With MACE-MPA-0 (machine-learned potential), we obtain for ZnTe<sub>2</sub>O<sub>5</sub> (Pbcn, no. 60) a compression modulus of 61 GPa.
With PBEsol+U, we obtain for ordered Hf<sub>0.25</sub>Ti<sub>0.75</sub>O<sub>2</sub> (P2/m, no. 10) a harmonic mean of the directional hole effective masses of 2.066 m₀.
With DFT-r2SCAN, we obtain for Ni<sub>2</sub>SiO<sub>4</sub> (Fd-3m, no. 227) a largest atomic spin magnetic moment of 1.660 μB. Experimentally, Ni2SiO4 (Pnma) has an ordered moment of 2.08 μB (for Ni, the larger of two sites' moments, at 2 K, by neutron diffraction, on a powder).
With RPBE, we obtain for ordered AlP<sub>0.5</sub>As<sub>0.5</sub> (P3m1, no. 156) (+2% axial strain in the [0001] direction) an electron effective mass of 0.35 m₀.
With vdW-DF-cx, we obtain for rock-salt LaAs (Fm-3m, no. 225) (+4.5% (001) biaxial strain) a strain energy of 56.42 meV atom⁻¹ and an average in-plane stress (σ<sub>xx</sub> + σ<sub>yy</sub>)/2 (tensile > 0) of 6.138 GPa.
With PET-OMAD-S (machine-learned potential), we obtain for Tl<sub>2</sub>SnGeCl<sub>6</sub> (P4/mmm, no. 123) (under an applied pressure of 8 GPa) a mean atomic volume of 25 Å3/atom.
Calculations on CaCrO<sub>2</sub> (P4/mmm, no. 123) with DFT-PBE yield an E<sub>form</sub> of -2.3 eV/atom.
With SCAN, we obtain for K<sub>2</sub>PdCl<sub>4</sub> (P4/mmm, no. 123) (-0.75% (001) biaxial strain) a calculated band gap of 1.8 eV. In experiments on unstrained K2PdCl4 (P4/mmm), the optical gap is 1.83 eV (single crystal, 8 K, optical absorption).
Calculations on NaCl-type VO with DFT-PBEsol (remark: without LO-TO splitting) yield a highest phonon wavenumber at q = 0 (without LO–TO splitting) of 248 cm^-1.
Calculations on La5YO9 (P3m1) with SevenNet-0 (machine-learned potential) yield a compression modulus of 112 GPa.
Calculations on HfW2Mo3N6 (P-3m1) with revPBE yield an electronic density of states near the Fermi level (within about 0.4 eV) of 0.393 states/eV per atom.
With DFT-PBEsol, we obtain for KLaZr<sub>2</sub>O<sub>6</sub> (I-42m, no. 121) (under biaxial strain of +2.4% in the (001) plane, other dimensions fixed) a harmonic mean of the directional hole effective masses of 1.348 m₀ and an average in-plane stress (σ<sub>xx</sub> + σ<sub>yy</sub>)/2 (tensile > 0) of 7.737 GPa.
Calculations on HfPtSe<sub>4</sub> (P2/m, no. 10) (-2.4% (100) biaxial strain) with PBE+D3(BJ) yield a strain energy of 9.436 meV atom⁻¹ and an average in-plane stress (σ<sub>xx</sub> + σ<sub>yy</sub>)/2 (tensile > 0) of -2.699 GPa.
With DFT-PBEsol, we obtain for WMo<sub>2</sub> (P-3m1, no. 164) (-1.2% axial strain in the [0001] direction) a mean atomic volume of 15 Å3/atom.
With DFT-PBE, we obtain for SiO<sub>2</sub> (C2, no. 5) (-1% (001) biaxial strain) a longest O bond length in the first coordination shell of 1.649 Å and a strain along the (001) plane normal of 0.765 %.
Calculations on ordered Mg<sub>0.5</sub>Zn<sub>0.5</sub>O (R3m, no. 160) (-1.6% (0001) biaxial strain) with DFT (LDA) yield a calculated minimum direct band gap of 1.593 eV. As measured, Mg0.5Zn0.5O (alloy, P63mc) has a band gap of 4.5 eV (film).
Calculations on BaTiO<sub>3</sub> (Pm-3m, no. 221) (at the lattice parameters of PbTiO<sub>3</sub>) with DFT (LDA) yield a ν<sub>H</sub> of 0.250, a longitudinal sound speed in the polycrystalline material of 8.057 km/s, a polycrystalline transverse sound velocity of 4.651 km/s and a Debye temperature from elastic constants of 676.2 K. Measurements on unstrained BaTiO3 (P4mm) find a Poisson's ratio of 0.31 (ceramic, density 5.5 g/cm3), a longitudinal speed of sound of 5.5 km/s and a transverse speed of sound of 3160 m/s (298 K, poled ceramic, constant D (piezoelectrically stiffened)).
Calculations on YYbAl<sub>2</sub>O<sub>6</sub> (P-3m1, no. 164) with DFT-PBEsol (remark: 4f levels left out) yield a calculated minimum direct band gap of 3.968 eV.
Calculations on CoMn<sub>3</sub>Te<sub>4</sub> (P-3m1, no. 164) with DFT (LDA) (remark: not the ground state) yield a net magnetization of 1.5 μ_B/atom.
Calculations on BiNbO4 (Cmmm) with DFT-PBE yield a harmonic mean of the directional hole effective masses of 0.372 m₀, a Voigt–Reuss–Hill shear modulus of 53.80 GPa, an isotropic Young's modulus in the Voigt–Reuss–Hill (VRH) scheme of 143.9 GPa, a ν<sub>H</sub> of 0.337 and a longitudinal sound speed in the polycrystalline material of 5.629 km/s.
With DFT-r2SCAN, we obtain for TaNbN (P3m1, no. 156) an electronic density of states near the Fermi level (within about 0.2 eV) of 0.395 states/eV per atom and an avg. Fermi velocity v<sub>F</sub> of 6.397 10⁵ m/s.
With DFT-PBE, we obtain for Sr<sub>2</sub>ScBiO<sub>6</sub> (C2/c, no. 15) (remark: doubtful: it includes the strain energy of another functional's geometry) an E<sub>form</sub> of -2.4 eV/atom.
With HSE06@PBE, we obtain for MgS (F-43m) (+1.5% uniaxial strain along [111]) a calculated band gap of 4.4 eV.
Calculations on ordered Na<sub>0.5</sub>Li<sub>0.5</sub>S (P3m1, no. 156) (+1.5% (0001) biaxial strain) with PBEsol+D3 yield a strain energy of 2.174 meV atom⁻¹ and an average in-plane stress (σ<sub>xx</sub> + σ<sub>yy</sub>)/2 (tensile > 0) of 1.210 GPa.
Calculations on Ta<sub>2</sub>WCo<sub>9</sub> (R3m, no. 160) (+1.5% axial strain in the [0001] direction) with vdW-DF-cx yield a mean atomic volume of 12 Å3/atom.
With PBEsol+U, we obtain for cubic perovskite KNiF<sub>3</sub> (Pm-3m, no. 221) (-0.75% (001) biaxial strain) (remark: not the ground state) a net magnetization of 0.4 μ_B/atom.
With BLYP+D3, we obtain for MgGeSb<sub>2</sub> (Pna2<sub>1</sub>, no. 33) a mean atomic volume of 32 Å3/atom.
With WC, we obtain for LiAg2 (P-3m1) a calculated band gap of 0.0 eV.
Calculations on cubic CsO<sub>4</sub>Cl (F-43m, no. 216) with rSCAN yield a calculated band gap of 6.1 eV.
With DFT-r2SCAN, we obtain for ZrTi<sub>6</sub>N<sub>7</sub> (C2/m, no. 12) (+1.6% (001) biaxial strain) an electronic density of states near the Fermi level (within about 0.4 eV) of 0.418 states/eV per atom, a strain energy of 8.517 meV atom⁻¹ and an average in-plane stress (σ<sub>xx</sub> + σ<sub>yy</sub>)/2 (tensile > 0) of 8.636 GPa.
With optB86b-vdW, we obtain for a 2D sheet of MnPS<sub>3</sub> (at the lattice parameters of MnPSe<sub>3</sub>) an ionization potential of 5.6 eV.
With PBE+U, we obtain for Ba<sub>2</sub>Eu<sub>2</sub>Al<sub>5</sub> (P6<sub>3</sub>/mmc, no. 194) an a-axis lattice constant of 6.010 Å and a c-axis length of 16.95 Å.